Relaxed structures from a DFT study of Li on Ce's site in CeO2 (Fm-3m)

They can include metastable forms and reference structures, such as a clean host or a free molecule. Learned potentials proposed many of the starting structures, and made any amorphous part.

A periodic cell (Ce19LiO40, charge -3), relaxed in DD-RSH-CAM:
60
Lattice="-2.7188 5.4377 8.1565 8.1565 5.4377 2.7188 -8.1565 5.4377 -2.7188" pbc="T T T"
O -6.708 6.873 -1.275
Li 0.05 0.037 0.02
Ce -2.689 2.678 -0.007
Ce -5.455 5.437 -0.039
Ce 0 5.437 0.001
Ce -2.689 8.199 -0.005
O -4.082 4.067 1.345
O -1.362 4.093 1.335
O -4.082 6.809 1.347
O -1.361 6.782 1.334
O 1.334 4.091 1.363
O 4.037 4.089 1.387
O -6.795 6.786 1.391
O 1.335 6.782 1.362
O 4.038 6.789 1.386
O 1.453 9.436 1.449
O -4.113 9.528 1.36
O -1.451 9.433 1.458
Ce -0.007 2.677 2.691
Ce -2.727 5.438 2.693
Ce 2.693 5.438 2.728
Ce -5.437 8.157 2.719
Ce -0.007 8.198 2.69
Ce -2.678 10.875 2.7
O -1.386 4.087 4.038
O -4.078 6.786 4.044
O -1.386 6.788 4.04
O -9.425 9.436 3.985
O 1.345 4.068 4.084
O 1.347 6.809 4.083
O 4.045 6.785 4.079
O -6.761 9.528 4.078
O -4.064 9.505 4.075
O -1.332 9.525 4.12
O 1.36 9.529 4.113
O -4.064 12.247 4.075
O -1.332 12.225 4.119
O 6.709 6.88 4.173
Ce 2.719 8.157 5.438
Ce -5.411 10.877 5.43
Ce -0.039 5.438 5.457
Ce -2.712 8.115 5.468
Ce 0.009 10.876 5.464
Ce -2.713 13.637 5.468
O -4.172 6.88 6.707
O -1.271 6.877 6.707
O 1.394 6.785 6.797
O -6.756 9.526 6.77
O -4.052 9.531 6.794
O -1.356 9.531 6.824
O 1.364 9.504 6.811
O 4.078 9.53 6.761
O -6.758 12.227 6.771
O -4.053 12.219 6.796
O -1.357 12.221 6.823
O 1.363 12.246 6.81
Ce -0.028 8.116 8.164
Ce 2.738 10.876 8.198
Ce -0.029 13.637 8.163
O 3.98 9.43 9.421

A periodic cell (Ce19LiO40, charge -2, net moment 1 μB), relaxed in DD-RSH-CAM with forces of up to 0.16 eV/Å left:
60
Lattice="-2.7188 5.4377 8.1565 8.1565 5.4377 2.7188 -8.1565 5.4377 -2.7188" pbc="T T T"
O -6.77 6.749 -1.329
O -4.12 6.905 -1.331
Ce -2.659 2.657 -0.017
Ce -5.377 5.345 0.04
Ce 0.012 5.442 0.018
Ce -2.709 8.191 0.02
O -4.073 3.972 1.334
O -6.758 6.905 1.305
O -1.345 6.886 1.345
O 1.353 3.948 1.375
O -1.354 4.207 1.368
O 4.046 4.211 1.378
O -4.057 6.697 1.392
O 1.34 6.682 1.376
O -4.111 9.426 1.365
O -1.432 9.528 1.411
O 1.534 9.346 1.528
Ce 2.694 5.443 2.73
Ce -2.717 5.459 2.724
Ce -5.442 8.168 2.712
Ce -0.011 8.2 2.699
Ce -2.669 10.86 2.694
Ce -0.077 2.749 2.752
O -9.5 9.562 4.029
O -1.375 4.013 4.072
O 1.338 4.182 4.103
O -1.386 6.714 4.055
O 4.046 6.685 4.068
O -4.084 6.897 4.082
O 1.344 6.907 4.101
O -6.803 9.456 4.09
O -1.336 9.45 4.096
O -4.084 9.6 4.091
O -4.03 12.33 4.071
O 6.68 6.996 4.24
O 1.384 9.621 4.159
O -1.318 12.162 4.152
Ce 2.742 8.138 5.448
Ce -5.4 10.877 5.438
Ce 0.016 10.895 5.449
Ce -0.037 5.454 5.491
Ce -2.703 8.123 5.472
Ce -2.708 13.626 5.478
O -1.198 7.016 6.691
O -4.108 6.724 6.76
O 1.444 6.721 6.818
O -4.012 9.405 6.821
O 1.387 9.441 6.829
O -6.703 9.623 6.791
O 4.086 9.625 6.755
O -1.319 9.665 6.818
O -4.077 12.115 6.803
O 1.359 12.181 6.763
O -1.368 12.341 6.843
Ce 0.044 8.197 8.105
Ce 2.742 10.905 8.185
Ce -0.034 13.653 8.162
O 3.97 9.347 9.417
O 1.352 12.342 9.511
Li 5.111 10.594 10.425

A periodic cell (Ce19LiO40, charge +1), relaxed in DD-RSH-CAM with forces of up to 0.16 eV/Å left:
60
Lattice="-2.7188 5.4377 8.1565 8.1565 5.4377 2.7188 -8.1565 5.4377 -2.7188" pbc="T T T"
O -4.225 6.802 -1.367
Ce -2.705 2.757 0.05
Ce -5.375 5.323 0.017
Ce -2.662 8.203 0.034
Li -0.043 10.108 0.051
O 0.854 1.739 0.398
O -6.792 6.785 0.974
O -4.067 4.077 1.332
O -1.362 4.16 1.288
O 1.492 6.801 1.311
O -4.089 9.543 1.327
O 1.401 4.09 1.387
O -4.019 6.803 1.432
O -1.257 6.796 1.438
O -1.414 9.446 1.35
O 1.432 9.487 1.424
Ce -0.115 2.74 2.649
Ce -2.697 10.9 2.631
Ce 2.732 5.465 2.704
Ce -5.407 8.166 2.673
Ce 0.063 8.207 2.668
Ce -2.69 5.48 2.75
O -9.353 9.391 3.943
O -1.325 4.084 3.969
O 1.36 6.774 4.023
O 4 6.823 4.02
O -4.031 9.527 4.01
O -1.33 9.571 3.996
O 1.366 4.072 4.108
O 1.384 9.506 4.141
O -6.692 9.56 4.082
O -4.184 12.247 4.077
O -4.1 6.835 4.164
O -1.355 12.254 4.15
O -1.375 6.802 4.289
O 6.575 6.984 4.264
Ce -2.716 8.339 5.284
Ce 0.08 5.318 5.354
Ce 2.707 8.131 5.419
Ce -0.006 10.924 5.372
Ce -5.459 10.896 5.459
Ce -2.72 13.607 5.458
O 1.317 12.296 6.576
O 1.129 6.856 6.745
O -1.279 9.435 6.708
O 4.147 9.535 6.737
O -4.076 9.571 6.707
O -6.765 9.52 6.789
O -4.116 12.242 6.847
O -1.397 12.169 6.813
O 1.46 9.571 6.85
O -3.596 6.942 6.994
O -2.37 6.429 7.476
Ce 2.819 10.807 8.138
Ce -2.699 10.896 8.145
Ce 0.028 13.627 8.098
Ce 0.146 8.332 8.164
O 4.057 9.466 9.415
O 1.645 12.253 9.424
O 1.386 9.543 9.521

A periodic cell (Ce19LiO40, charge +2, net moment 1 μB), relaxed in DD-RSH-CAM with forces of up to 0.25 eV/Å left:
60
Lattice="-2.7188 5.4377 8.1565 8.1565 5.4377 2.7188 -8.1565 5.4377 -2.7188" pbc="T T T"
O -4.257 6.853 -1.355
O -4.033 4.132 -1.323
Ce -0.003 5.451 0.003
Li -0.125 9.869 0.027
Ce -2.708 2.769 0.054
Ce -5.355 5.322 0.081
Ce -2.688 8.195 0.066
O 1.005 1.049 0.63
O -6.811 6.797 1.038
O -1.381 4.19 1.332
O 1.428 6.702 1.341
O -4.099 9.536 1.33
O 1.373 3.901 1.353
O -4.071 4.07 1.38
O -4.039 6.788 1.402
O -1.419 9.462 1.37
O -1.29 6.823 1.474
O 1.428 9.413 1.453
Ce -2.655 10.926 2.614
Ce 2.743 5.491 2.729
Ce -5.41 8.184 2.687
Ce 0.067 8.194 2.714
Ce -0.136 2.805 2.763
Ce -2.702 5.511 2.768
O -1.346 4.115 4.027
O 4.07 6.816 4.041
O -9.385 9.435 3.996
O -4.022 9.591 4.012
O -1.319 9.595 4.008
O 1.344 4.108 4.115
O 1.402 6.805 4.056
O -4.096 6.894 4.098
O -6.697 9.558 4.104
O -4.192 12.303 4.107
O -1.381 12.28 4.141
O 6.72 6.99 4.184
O 1.391 9.531 4.165
O -1.362 6.825 4.348
Ce -2.723 8.385 5.261
Ce 0.09 5.344 5.399
Ce 0.001 10.95 5.379
Ce 2.725 8.147 5.451
Ce -5.465 10.917 5.466
Ce -2.741 13.629 5.485
O 1.324 12.295 6.615
O -1.284 9.402 6.732
O -4.066 9.555 6.729
O -3.984 6.915 6.752
O 1.145 6.865 6.777
O 4.136 9.593 6.786
O -1.398 12.177 6.825
O 1.462 9.592 6.851
O -4.136 12.235 6.877
O -1.77 6.491 7.601
Ce 0.02 13.613 8.132
Ce 0.23 8.42 8.173
Ce 2.823 10.873 8.154
O 1.481 12.299 9.447
O 4.069 9.484 9.459
O 1.409 9.61 9.524

A periodic cell (Ce19LiO40, charge +2, net moment 3 μB), relaxed in HSE06 with forces of up to 0.11 eV/Å left:
60
Lattice="-2.7188 5.4377 8.1565 8.1565 5.4377 2.7188 -8.1565 5.4377 -2.7188" pbc="T T T"
O -4.272 6.813 -1.346
Ce -2.641 2.692 -0.024
Ce 0.024 5.433 0.012
Ce -5.367 5.288 0.059
Ce -2.726 8.095 0.142
O 1.087 1.109 0.37
Li -0.344 10.291 0.432
O -6.823 6.743 1.063
O -1.31 4.049 1.306
O -4.148 9.521 1.332
O 1.501 3.965 1.38
O -4.047 4.062 1.389
O -4.06 6.772 1.366
O 1.352 6.775 1.359
O -1.335 6.708 1.466
O -1.49 9.332 1.504
O 1.387 9.498 1.454
Ce -0.114 2.746 2.742
Ce 2.762 5.484 2.716
Ce -5.448 8.188 2.673
Ce -2.687 10.907 2.676
Ce -2.709 5.44 2.75
Ce 0.024 8.15 2.757
O -1.347 4.104 3.998
O 4.125 6.801 4.046
O -4.058 6.858 3.995
O -9.463 9.432 3.96
O -4.088 9.558 4.039
O 1.318 4.051 4.104
O 1.425 6.745 4.062
O -6.774 9.611 4.094
O -1.344 9.611 4.097
O -4.142 12.259 4.086
O -1.381 12.294 4.13
O 6.833 6.798 4.158
O 1.386 9.46 4.151
O -1.325 6.835 4.328
Ce -2.803 8.328 5.344
Ce 0.08 5.352 5.368
Ce 2.76 8.155 5.443
Ce -0.002 10.9 5.4
Ce -5.48 10.931 5.456
Ce -2.709 13.595 5.453
O -4.142 7.058 6.629
O 1.351 12.346 6.669
O 1.226 6.911 6.784
O -1.287 9.361 6.792
O -6.752 9.513 6.807
O 4.12 9.552 6.839
O -4.034 9.7 6.755
O 1.443 9.671 6.811
O -1.385 12.144 6.818
O -4.157 12.37 6.848
O -1.675 6.505 7.325
Ce 2.81 11.065 8.115
Ce 0.301 8.441 8.175
Ce -0.049 13.64 8.158
O 1.648 9.557 9.507
O 1.333 12.244 9.464
O 4.244 9.686 9.58

A periodic cell (Ce19LiO40, charge -2, net moment 1 μB), relaxed in HSE06:
60
Lattice="-2.7188 5.4377 8.1565 8.1565 5.4377 2.7188 -8.1565 5.4377 -2.7188" pbc="T T T"
O -6.768 6.798 -1.327
O -4.107 6.841 -1.347
Ce -2.661 2.662 -0.006
Ce -5.389 5.349 0.025
Ce 0.007 5.446 0.016
Ce -2.704 8.184 0.008
O -6.768 6.844 1.318
O -4.066 4.014 1.353
O 1.363 4.016 1.385
O -1.352 4.141 1.357
O 4.063 4.137 1.367
O -4.059 6.749 1.371
O 1.342 6.745 1.368
O -1.347 6.824 1.353
O 4.054 6.837 1.365
O -4.13 9.475 1.352
O -1.447 9.476 1.433
O 1.493 9.411 1.489
Ce -0.078 2.746 2.748
Ce 2.698 5.438 2.727
Ce -2.719 5.462 2.719
Ce -5.444 8.165 2.716
Ce -0.006 8.2 2.701
Ce -2.672 10.863 2.7
O -9.472 9.506 4.02
O -1.391 4.075 4.059
O 1.32 4.122 4.114
O 4.068 6.734 4.072
O -4.08 6.832 4.067
O -1.377 6.78 4.068
O 1.356 6.849 4.085
O -6.773 9.519 4.105
O -4.06 9.543 4.08
O -1.323 9.513 4.115
O 1.384 9.565 4.137
O -1.328 12.225 4.144
O -4.047 12.27 4.081
O 6.726 6.929 4.205
Ce 2.743 8.141 5.446
Ce -5.407 10.876 5.442
Ce -0.029 5.451 5.486
Ce -2.704 8.13 5.473
Ce 0.012 10.903 5.45
Ce -2.72 13.629 5.482
O -1.243 6.938 6.737
O -4.119 6.789 6.752
O 1.421 6.783 6.809
O -4.026 9.479 6.804
O 1.374 9.499 6.811
O -6.719 9.555 6.801
O -1.329 9.595 6.82
O 4.079 9.562 6.775
O -4.085 12.182 6.808
O 1.354 12.238 6.777
O -1.369 12.274 6.838
Ce 0.034 8.188 8.097
Ce 2.744 10.895 8.188
Ce -0.028 13.646 8.163
O 4.014 9.424 9.456
Li 5.171 10.661 10.453

A periodic cell (Ce19LiO40, charge +1, net moment 2 μB), relaxed in HSE06 with forces of up to 0.13 eV/Å left:
60
Lattice="-2.7188 5.4377 8.1565 8.1565 5.4377 2.7188 -8.1565 5.4377 -2.7188" pbc="T T T"
O -4.102 6.813 -1.355
Ce -2.648 2.693 -0.036
Ce -5.362 5.317 0.025
Ce -2.696 8.117 0.109
Li -0.395 10.642 0.263
O 1.371 1.354 0.994
O -6.791 6.785 1.127
O -1.311 4.079 1.302
O -4.056 6.762 1.349
O 1.348 6.782 1.323
O -4.125 9.504 1.327
O -4.053 4.055 1.358
O 1.473 4.058 1.365
O -1.435 9.42 1.422
O -1.341 6.756 1.48
O 1.465 9.44 1.479
Ce -0.095 2.733 2.704
Ce -2.715 5.431 2.736
Ce 2.746 5.484 2.697
Ce -5.453 8.176 2.65
Ce 0.038 8.188 2.71
Ce -2.693 10.893 2.661
O -9.497 9.44 3.939
O -1.344 4.071 3.982
O 1.396 6.777 4.032
O 4.088 6.787 4.039
O -4.073 6.856 3.975
O -4.085 9.552 4.043
O 1.323 4.074 4.084
O 6.763 6.848 4.135
O 1.384 9.501 4.136
O -6.789 9.578 4.074
O -1.346 9.567 4.057
O -4.127 12.267 4.078
O -1.362 12.262 4.099
O -1.366 6.789 4.379
Ce 0.059 5.354 5.378
Ce 2.741 8.155 5.428
Ce -2.81 8.285 5.356
Ce -5.453 10.924 5.45
Ce 0.002 10.883 5.397
Ce -2.69 13.585 5.433
O -4.13 6.988 6.627
O 1.362 12.306 6.679
O 1.239 6.872 6.767
O -1.304 9.375 6.772
O -6.736 9.534 6.78
O -4.042 9.645 6.756
O 1.416 9.615 6.796
O 4.111 9.556 6.797
O -1.355 12.152 6.791
O -4.079 12.321 6.854
O -1.638 6.506 7.914
Ce 2.766 11.041 8.089
Ce -0.049 13.645 8.145
Ce 0.213 8.34 8.166
Ce -2.684 10.876 8.156
O 1.572 9.547 9.489
O 4.102 9.602 9.516
O 1.334 12.26 9.462

A periodic cell (Ce19LiO40, charge +2, net moment 3 μB), relaxed in DD-RSH-CAM with forces of up to 0.11 eV/Å left:
60
Lattice="-2.7188 5.4377 8.1565 8.1565 5.4377 2.7188 -8.1565 5.4377 -2.7188" pbc="T T T"
O -4.275 6.792 -1.358
O -4.027 4.06 -1.34
Ce -2.636 2.694 -0.026
Ce 0.02 5.441 0.015
Ce -5.366 5.279 0.068
Ce -2.738 8.091 0.159
O 1.076 1.089 0.395
Li -0.358 10.258 0.4
O -6.826 6.745 1.058
O -1.323 4.053 1.292
O -4.147 9.543 1.334
O 1.49 3.961 1.383
O -4.063 4.09 1.4
O -4.06 6.795 1.361
O 1.346 6.774 1.357
O -1.336 6.71 1.476
O -1.494 9.335 1.49
O 1.402 9.474 1.462
Ce -0.127 2.756 2.747
Ce 2.761 5.496 2.717
Ce -5.442 8.193 2.68
Ce -2.683 10.914 2.668
Ce -2.712 5.44 2.755
Ce 0.033 8.156 2.753
O -9.425 9.408 3.937
O -1.343 4.106 3.981
O -4.053 6.842 3.988
O 4.124 6.824 4.045
O -4.079 9.538 4.036
O 1.318 4.054 4.121
O 1.434 6.745 4.051
O -6.752 9.608 4.107
O -1.342 9.615 4.08
O -4.151 12.243 4.084
O -1.386 12.296 4.139
O 6.817 6.818 4.17
O 1.376 9.461 4.154
O -1.327 6.832 4.346
Ce -2.805 8.333 5.335
Ce 0.092 5.342 5.368
Ce 2.759 8.153 5.447
Ce -0.008 10.892 5.397
Ce -5.482 10.925 5.462
Ce -2.699 13.59 5.455
O -4.157 7.078 6.619
O -4.033 9.724 6.744
O 1.363 12.341 6.669
O 1.219 6.909 6.772
O -1.285 9.359 6.781
O 4.125 9.538 6.843
O 1.443 9.668 6.814
O -1.378 12.135 6.822
O -4.144 12.405 6.859
O -1.674 6.5 7.365
Ce 2.803 11.075 8.108
Ce 0.312 8.448 8.176
Ce -0.046 13.636 8.159
O 1.644 9.54 9.504
O 1.327 12.222 9.465
O 4.237 9.723 9.563

A periodic cell (Ce19LiO40, charge +1), relaxed in DD-RSH-CAM with forces of up to 0.10 eV/Å left:
60
Lattice="-2.7188 5.4377 8.1565 8.1565 5.4377 2.7188 -8.1565 5.4377 -2.7188" pbc="T T T"
O -4.223 6.801 -1.363
Ce -5.378 5.322 0.019
Ce -2.661 8.205 0.037
Li -0.043 10.114 0.045
Ce -2.707 2.76 0.052
O 0.873 1.709 0.353
O -6.796 6.785 0.977
O -4.068 4.076 1.333
O -1.362 4.16 1.292
O 1.49 6.798 1.316
O -4.09 9.543 1.328
O 1.397 4.081 1.387
O -4.021 6.802 1.432
O -1.258 6.799 1.436
O -1.413 9.449 1.355
O 1.432 9.483 1.43
Ce -2.698 10.897 2.634
Ce -0.115 2.746 2.659
Ce -2.689 5.482 2.749
Ce 2.736 5.465 2.704
Ce -5.407 8.169 2.675
Ce 0.061 8.205 2.671
O -9.358 9.389 3.949
O -1.325 4.084 3.973
O 1.364 6.773 4.027
O 4.006 6.824 4.023
O -4.033 9.525 4.014
O -1.329 9.573 3.998
O 1.363 4.076 4.11
O 1.382 9.505 4.144
O -6.694 9.56 4.086
O -4.182 12.249 4.079
O -4.097 6.834 4.159
O -1.355 12.255 4.151
O -1.375 6.803 4.284
O 6.582 6.987 4.267
Ce -2.717 8.336 5.288
Ce 0.076 5.321 5.362
Ce 2.708 8.132 5.421
Ce -0.007 10.922 5.375
Ce -5.458 10.896 5.457
Ce -2.72 13.607 5.463
O 1.319 12.295 6.579
O 1.136 6.856 6.745
O -1.28 9.437 6.71
O 4.146 9.537 6.741
O -4.074 9.574 6.712
O -6.765 9.522 6.789
O -4.116 12.241 6.847
O -1.396 12.165 6.815
O 1.461 9.574 6.851
O -3.614 6.94 6.986
O -2.361 6.438 7.417
Ce 2.817 10.812 8.14
Ce -2.698 10.897 8.148
Ce 0.025 13.626 8.1
Ce 0.146 8.331 8.164
O 4.054 9.466 9.414
O 1.639 12.255 9.426
O 1.388 9.547 9.522
